DFT results

We ran r²SCAN on Cs₂GeP₂ [Ibam] and found that its lowest optical phonon at the zone centre (negative if imaginary) is 39.28 cm⁻¹.
We ran r²SCAN on LiTiRhSn [F-43m] (remark: doubtful) and found that its hole mass (harmonic mean over directions) is 0.921 m_e.
We ran LDA on Ta6CN2 [P312] and found that its volume is 13.0 Å³ per atom.
We ran PBEsol on CdAlSbSe [R3m] and found that its mean electron effective mass is 0.07 electron masses.
When Ir2CuAl [Fm-3m] is calculated with r²SCAN, the volume is 13.2 Å³ per atom.
When NaLiO2 [P-6m2] is calculated with RPA@r2SCAN (remark: doubtful: the cell and its end members may not have kept one structure), the energy of mixing from LiO and NaO in the P-6m2 structure is 175.7 meV/atom.
We ran MEAM (force field) on wurtzite AlN [P63mc] (+0.5% uniaxial strain along [0001]) (remark: without LO-TO splitting) and found that its highest zone-center phonon frequency is 801 cm⁻¹. Experiment gives AlN (F-43m) a highest zone-centre phonon of 646 cm⁻¹ (film, infrared spectroscopic ellipsometry).
When YCoAl₅ [P4/mmm] is calculated with MACE-MPA-0 (machine-learned potential), the volume is 17.2 Å³ per atom.